First-principles data

Li2TaNbO6 [R-3], -1% uniaxial strain along [11-20]; DFT-PBEsol; a-axis lattice constant: 5.158 Å; c lattice constant: 13.77 Å; mass per unit volume: 6.059 g/cm³; average distance from each atom to its closest neighbor: 1.976 Å; shortest Ta–X distance (X in the first shell): 1.981 Å; distance from Ta to its farthest first-shell neighbor: 1.984 Å
Ge5Si [Imm2]; DFT-PBE; a-axis lattice constant: 4.039 Å; b: 12.12 Å; c lattice constant: 5.712 Å; mass per unit volume: 4.647 g/cm³; average distance from each atom to its closest neighbor: 2.453 Å
W3MoN4 [Pmm2], +0.8% biaxial strain in the (100) plane; DFT-PBE; a-axis lattice constant: 2.857 Å; b: 5.839 Å; c lattice constant: 5.015 Å; mass per unit volume: 13.96 g/cm³; average distance from each atom to its closest neighbor: 2.187 Å; shortest W–X distance (X in the first shell): 2.157 Å
GaAlN2 [P3m1], P3m1 order with 33% unlike pairs; DFT-PBEsol; a-axis lattice constant: 3.148 Å; c lattice constant: 15.29 Å; mass per unit volume: 4.734 g/cm³; average distance from each atom to its closest neighbor: 1.911 Å
Ba2LaMnO5 [P21]; PBE+U; a-axis lattice constant: 7.434 Å; b: 6.437 Å; c lattice constant: 7.636 Å; lattice parameter β (conventional cell): 112.5 degrees
GaB2N2P [P3m1]; DFT-PBEsol; a-axis lattice constant: 3.005 Å; c lattice constant: 7.426 Å; mass per unit volume: 4.297 g/cm³; average distance from each atom to its closest neighbor: 1.748 Å
matlockite PbFCl, P = 4 GPa; DFT-PBEsol; a-axis lattice constant: 3.994 Å; c lattice constant: 7.020 Å; mass per unit volume: 7.759 g/cm³; average distance from each atom to its closest neighbor: 2.659 Å; shortest Pb–X distance (X in the first shell): 2.488 Å; distance from Pb to its farthest first-shell neighbor: 2.488 Å [lab value: PbFCl (tetragonal, P4/nmm) at ambient pressure: density = 7.05 g/cm³ (298 K); PbFCl (matlockite, P4/nmm) at ambient pressure: a = 4.11, c = 7.233 Å]
EuPt4B [P6/mmm]; PBE+U; a-axis lattice constant: 5.566 Å; c lattice constant: 7.580 Å [lab value: a = 5.617, c = 7.44 Å (293 K, diffraction)]